{"compound": "AgInxGa1−xSe2 (x = 0.375)", "space_group": "I-42d, #122", "system": "random solid solution", "method": "r2SCAN+rVV10", "average volume per atom [Å³/atom]": 25.6}
{"compound": "LuNbxTa1−xO4 (x = 0.1)", "space_group": "C2/c, #15", "system": "random solid solution", "method": "DFT-r2SCAN", "average volume per atom [Å³/atom]": 11.8}
{"compound": "Sn2S3O12", "space_group": "P-1, #2", "method": "r2SCAN+rVV10", "average volume per atom [Å³/atom]": 13.2}
{"compound": "Pt3In0.25Zn0.75", "space_group": "Pm-3m", "system": "random alloy", "method": "DFT-r2SCAN", "average volume per atom [Å³/atom]": 15.1}
{"compound": "Ba0.631Ca0.369O", "space_group": "Fm-3m", "system": "random alloy", "method": "DFT-r2SCAN", "average volume per atom [Å³/atom]": 18.6}
{"compound": "1T-TiS2", "space_group": "P-3m1, #164", "method": "r2SCAN+rVV10", "average volume per atom [Å³/atom]": 19.3, "measured": "volume = 18.96 Å³/atom (diffraction)"}
{"compound": "PtMgCa", "space_group": "Pnma, #62", "method": "DFT-r2SCAN", "average volume per atom [Å³/atom]": 21.6}
{"compound": "Zr2SiAsSe2", "space_group": "P-4m2, #115", "method": "r2SCAN+rVV10", "average volume per atom [Å³/atom]": 18.9}